Calculated properties

crystal; symmetry; system; method; result; observed
Si₇C; Pm, no. 6; under 7.5 GPa pressure; r²SCAN; "longest distance from C to its first shell of neighbours 2.036 Å; change in volume -5.947 %"; -
lead hafnate (PbHfO₃); Ima2, no. 46; +4.5% shear, axes [001] and [010]; GGA-PBEsol; calculated band gap 1.91 eV; unstrained PbHfO3 (perovskite, Pbam): band gap = 3.4 eV (optical measurement)